Calculated properties

Task: estimate the DFT (PBEsol) result for B2 MgAu.
Answer: mean atomic volume 17.3 Å3/atom
As measured, it has a volume of 17.31 Å³/atom (diffraction).

Q: What does DFT (PBE) give for the (100) surface of MnP-type NiSi in Pnma (7.8 Å film)?
A: The DOS near E$_F$ (about ±0.2 eV) is 0.557 states/eV per atom.

Q: What does r2SCAN meta-GGA give for cadmium-site gallium (Ga$_{\mathrm{Cd}}$) in orthorhombic LiLaCdP$_2$ in Pmmm, #47 (25% Ga doping)?
A: The length of lattice vector a is 4.034 angstrom, the lattice parameter b is 4.107 angstrom, the cell length c is 5.958 angstrom, the mean distance between the dopant and its 8 nearest neighbours is 2.746 angstrom and the lattice volume change on a per-atom basis is -1.131 %.

Q: What does DFT (PBE) give for alpha-Sr$_2$VO$_4$ in I4/mmm, #139?
A: The DOS near E$_F$ (about ±0.2 eV) is 0.334 states/eV per atom, the degree of spin polarisation around E$_F$ is 83.19 % and the highest spin magnetic moment among all atomic sites is 0.622 μ_B.

Q: What does SevenNet-0 (machine-learned potential) give for a (10$\bar{1}$0)-oriented surface of trigonal Zr$_2$NbN$_3$ in P$\bar{3}$m1, #164 (thickness t = 8.3 Å)?
A: The surface energy is 1.89 J m-2.

Q: What does PBE+D3(BJ) give for gallium-site mercury (Hg$_{\mathrm{Ga}}$) in trigonal In$_3$GaSe$_3$S in P3m1, #156 (1-in-4 replacement) (remark: doubtful: the moment doesn't fit the electron count, so bands are partly filled on this k-mesh)?
A: The total magnetic moment per cell is 0.556 μ_B and the highest spin magnetic moment among all atomic sites is 0.033 μ_B.

Task: estimate the DFT (PBE) result for tetragonal CsK$_2$RbI$_2$Br$_2$ in I$\bar{4}$m2, #119.
Answer: bulk modulus 10 GPa

Q: What does DFT (PBEsol) give for the (010) surface of Ni2GeSi in P21/m (3.4 Å film) (remark: doubtful: it includes the strain energy of another functional's geometry)?
A: The surface energy is 1.82 J m-2.

Task: estimate the DFT (PBEsol) result for a (11$\bar{2}$0)-oriented surface of rhombohedral MgSnAs$_2$ in R3m, #160 (thickness t = 6.4 Å).
Answer: average distance from each atom to its closest neighbor 2.553 angstrom, film thickness measured between the outermost atomic centers 4.961 angstrom and minimum atomic pair distance r$_{min}$ 2.495 angstrom

Q: What does WC give for Ba3CaF4Cl4 in I4mm (remark: doubtful)?
A: The hole conductivity effective mass (directional harmonic mean) is 1.481 mₑ.

Task: estimate the DFT (PBEsol) result for orthorhombic Ni$_2$CuAl in Pmm2, #25.
Answer: bulk modulus 176 GPa

Task: estimate the DFT-LDA result for a (001)-oriented surface of tetragonal BaO$_2$ in I4/mmm, #139 (thickness t = 6.9 Å).
Answer: calculated energy band gap 2.36 eV

Q: What does DFT-LDA give for GaAs?
A: The calculated energy band gap is 0.00 eV.
As measured, it has a band gap of 1.4 eV (cubic, 298 K).

Q: What does r2SCAN meta-GGA give for a (001)-oriented surface of cubic IrSi in P2$_1$3, #198 (thickness t = 4.7 Å)?
A: The electron affinity is 4.73 eV.

Task: estimate the PBE+D3(BJ) result for tin-site arsenic (As$_{\mathrm{Sn}}$) (next to 3 Au and 3 Cu) in trigonal Au$_3$CuSn$_4$ in P$\bar{3}$m1, #164 (1-in-16 replacement) (remark: doubtful: it includes the strain energy of another functional's geometry).
Answer: substitutional energy 0.60 eV

Q: What does SevenNet-l3i5 (machine-learned potential) give for a neutral lithium antisite on the aluminum site (Li$_{\mathrm{Al}}$) (site 2 of 2) in orthorhombic Pd$_3$Li$_3$Al$_2$ in Pmm2, #25 (32-atom supercell, elemental reference states)?
A: The formation enthalpy is 0.44 eV.